DFT results

r2SCAN meta-GGA run on CuBSSe (space group Cc), Sb substituting for S, 1 in 10 finished: computed largest energy gap near the Fermi level = 1.128 eV, computed energy gap between occupied and unoccupied states = 0.000 eV
DD-RSH-CAM run on lutetium(III) fluoride (space group Pm-3m), point defect Cl_F, 1/24 substitution finished: computed largest energy gap near the Fermi level = 11.03 eV, computed energy gap between occupied and unoccupied states = 11.03 eV
vdW-DF2 run on Zn2SSe (space group Cm), P substituting for S (site 1 of 3), 1 in 9 finished: computed largest energy gap near the Fermi level = 1.251 eV, computed energy gap between occupied and unoccupied states = 0.000 eV
DFT (PBEsol) run on Gd3BiO7 (space group Cmcm), neutral point defect V_O (site 1 of 4), 44 atoms/cell finished: computed largest energy gap near the Fermi level = 0.694 eV, computed energy gap between occupied and unoccupied states = 0.694 eV
HSE06 hybrid DFT run on LiPbBr3 (space group P21/m) finished: computed largest energy gap near the Fermi level = 3.922 eV, computed energy gap between occupied and unoccupied states = 3.922 eV
DD-RSH-CAM run on moissanite-6H (carborundum) finished: computed largest energy gap near the Fermi level = 3.196 eV, computed energy gap between occupied and unoccupied states = 3.196 eV; vs experiment: band gap = 3.02 eV (6H, low temperature)
HSE06 hybrid DFT run on In2Ga2AsSb3 (space group Pm), neutral point defect As_i, 32 atoms/cell finished: computed largest energy gap near the Fermi level = 0.384 eV, computed energy gap between occupied and unoccupied states = 0.384 eV, total spin moment ms of the cell = 1 Bohr magnetons, max. atomic spin moment ms = 0.186 Bohr magnetons
HISS run on molybdenum(III) bromide (space group Pmmn), point defect S_Br (site 1 of 4), 1/24 substitution finished: computed largest energy gap near the Fermi level = 2.260 eV, computed energy gap between occupied and unoccupied states = 2.260 eV, total spin moment ms of the cell = 1 Bohr magnetons, max. atomic spin moment ms = 2.274 Bohr magnetons
HSE06 hybrid DFT run on CsAgPSe3 (space group P21/c), point defect S_P, 1/4 substitution finished: computed largest energy gap near the Fermi level = 1.182 eV, computed energy gap between occupied and unoccupied states = 1.182 eV, total spin moment ms of the cell = 1 Bohr magnetons, max. atomic spin moment ms = 0.438 Bohr magnetons; vs experiment: undoped CsAgPSe3 (P21/c): band gap = 2.55 eV (powder, 295 K, diffuse reflectance)
r²SCANh run on H4MnPO5F (space group P-1), point defect Cr_Mn, 1/4 substitution finished: computed largest energy gap near the Fermi level = 2.878 eV, computed energy gap between occupied and unoccupied states = 2.878 eV, total spin moment ms of the cell = 19 Bohr magnetons, max. atomic spin moment ms = 4.621 Bohr magnetons
vdW-DF run on Cs2PtSSe (space group Imm2), Rb substituting for Cs, 25% Rb finished: computed largest energy gap near the Fermi level = 1.141 eV, computed energy gap between occupied and unoccupied states = 1.141 eV
PBEsol+D3 run on zero-dimensional perovskite Cs4PbBr6 (space group R-3c), Au substituting for Pb, 1 in 4 finished: computed largest energy gap near the Fermi level = 2.721 eV, computed energy gap between occupied and unoccupied states = 0.368 eV; vs experiment: undoped Cs4PbBr6 (R-3c): optical gap = 3.9 eV (Pb2+ A-band transition energy)
r²SCAN+D3(BJ) run on ZnN6 (space group P1), point defect P_N (site 5 of 8), 1/24 substitution finished: computed largest energy gap near the Fermi level = 2.600 eV, computed energy gap between occupied and unoccupied states = 2.600 eV
B3LYP run on In2B2PAs3 (space group Cm), neutral point defect As_B (site 1 of 2), 32 atoms/cell (remark: doubtful) finished: computed largest energy gap near the Fermi level = 0.876 eV, computed energy gap between occupied and unoccupied states = 0.876 eV
evGW@r²SCAN run on Cs2MgMnCl6 (space group I4/mmm) finished: computed largest energy gap near the Fermi level = 6.514 eV, computed energy gap between occupied and unoccupied states = 6.514 eV
r²SCAN+D3(BJ) run on ordered Mg0.5Zn0.5Se (space group Pmn21) finished: computed largest energy gap near the Fermi level = 2.494 eV, computed energy gap between occupied and unoccupied states = 2.494 eV
DD-RSH-CAM run on alpha-phosphorus(V) nitride (space group C2/c), point defect As_P (site 2 of 2), 8.33% As substitution finished: computed largest energy gap near the Fermi level = 6.318 eV, computed energy gap between occupied and unoccupied states = 6.318 eV; vs experiment: P3N5 (amorphous): optical gap = 5.1 eV (film, approximate value)
HSE06 hybrid DFT run on Cd7ZnSeTe7 (space group R3m) finished: computed largest energy gap near the Fermi level = 1.245 eV, computed energy gap between occupied and unoccupied states = 1.245 eV
HSE12s run on In5NP4 (space group I-4), neutral point defect In_P, 30 atoms/cell finished: computed largest energy gap near the Fermi level = 0.354 eV, computed energy gap between occupied and unoccupied states = 0.258 eV
r²SCAN+rVV10 run on AgAlSe2O8 (space group C2/m) finished: computed largest energy gap near the Fermi level = 2.332 eV, computed energy gap between occupied and unoccupied states = 2.332 eV
HSE06 hybrid DFT run on cubic BaSnO3 (space group Pm-3m), Nb substituting for Ba, 1 in 8 finished: computed largest energy gap near the Fermi level = 2.279 eV, computed energy gap between occupied and unoccupied states = 0.000 eV; vs experiment: undoped BaSnO3 (cubic perovskite, Pm-3m): band gap = 2.95 eV (single crystal, optical transmission)
HSE06 hybrid DFT run on MgLa2GeO6 (space group R-3), Sn substituting for Mg, 1 in 4 finished: computed largest energy gap near the Fermi level = 2.986 eV, computed energy gap between occupied and unoccupied states = 2.635 eV
EV93 run on LuSi2NbO8 (space group I-4), neutral Si vacancy (site 2 of 2), 48-atom cell finished: computed largest energy gap near the Fermi level = 1.885 eV, computed energy gap between occupied and unoccupied states = 0.582 eV
HSE06 hybrid DFT run on SrTaNO2 (space group I4cm), neutral point defect V_N, 40 atoms/cell (remark: doubtful: the moment doesn't fit the electron count, so bands are partly filled on this k-mesh) finished: computed largest energy gap near the Fermi level = 1.518 eV, computed energy gap between occupied and unoccupied states = 0.000 eV, total spin moment ms of the cell = 2 Bohr magnetons, max. atomic spin moment ms = 0.163 Bohr magnetons; vs experiment: undoped SrTaNO2 (tetragonal perovskite, I4/mcm): band gap = 2.1 eV (powder, diffuse reflectance)